DFT-r2SCAN run on TiTaRu2 (space group P4/mmm), +1% biaxial strain in the (001) plane finished: volume = 15 Å3/atom
vdW-DF-cx run on hexagonal WNbAlN3 (space group P-62m, #189) finished: density of states within about 0.4 eV of the Fermi energy = 0.281 states/eV per atom
CHGNet 0.3.0 (machine-learned potential) run on tetragonal BaCu2O2 (space group I4_1/amd, #141), -1.5% biaxial strain in the (100) plane finished: strain-induced change in total energy = 3.178 meV per atom, average in-plane stress (tensile positive) = -2.020 GPa
DFT-PBE run on tetragonal ZrO2, +3% biaxial strain in the (001) plane finished: lattice parameter a = 3.731 angstrom, c = 5.226 angstrom, calculated density = 5.624 g/cm³, average nearest-neighbor distance = 2.108 angstrom, distance from zirconium to the closest atom in its first coordination shell = 2.108 angstrom, largest Zr–ligand distance in the first coordination shell = 2.108 angstrom; vs observed: unstrained ZrO2 (P42/nmc): a = 3.596, c = 5.177 Å (diffraction); unstrained ZrO2 (tetragonal, P42/nmc): density = 6.1 g/cm³ (high-temperature form)
DFT-PBEsol run on CdCl2, ultrathin sheet finished: calculated smallest direct gap = 3.988 eV
PBEsol0 run on orthorhombic BaSrZr2O6 (space group Pmm2, #25) finished: calculated band gap = 5.5 eV
DFT-PBE run on hexagonal AgSn2 (space group P6/mmm, #191), at 2 GPa finished: lattice parameter a = 5.238 angstrom, c = 3.033 angstrom, calculated density = 7.956 g/cm³, average nearest-neighbor distance = 3.027 angstrom, distance from tin to the closest atom in its first coordination shell = 3.024 angstrom, largest Sn–ligand distance in the first coordination shell = 3.383 angstrom
DFT-PBEsol run on AuInCr4S8 (space group F-43m), spins alternating (001) planes finished: net spin moment = 0.0 μB/atom